| Formula | Space group | System | Functional | Remark | Result | expt. |
|---|---|---|---|---|---|---|
| gas-phase reaction MoO2(iPr-amd)2 + H2 → MoO2H(iPr-amd) + HiPr-amd | - | iPr-amd: N,N'-diisopropylacetamidinato | ωB97M-V//PBE0-D3(BJ) | not checked against measurements | ΔH_rxn at 298 K 69.9 kJ mol⁻¹; ΔG (298 K, 1 bar) 36 kJ mol⁻¹; ΔG (500 K, 1 bar) 13 kJ mol⁻¹; ΔG (700 K, 1 bar) -8 kJ mol⁻¹ | - |
| ZrB2 | P6/mmm, No. 191 | AlB2-type | r2SCAN | - | lattice parameter a 3.168 angstrom; c 3.551 angstrom | a = 3.169, c = 3.53 Å |